Computed values

rock-salt CaS (Fm-3m)
functional: PBEsol+D3(BJ)
calculated band gap: 2.08 eV
experiment: band gap 4.43 eV (roughly, an indirect gap between Γ and X, at an unstated temperature)

As1 Ga4 Sb3 (P$\bar{4}$3m)
functional: PBE
calculated band gap: 0.00 eV
experiment: GaAs0.25Sb0.75 (alloy, F-43m): band gap 0.68 eV (polycrystal, 300 K, optical)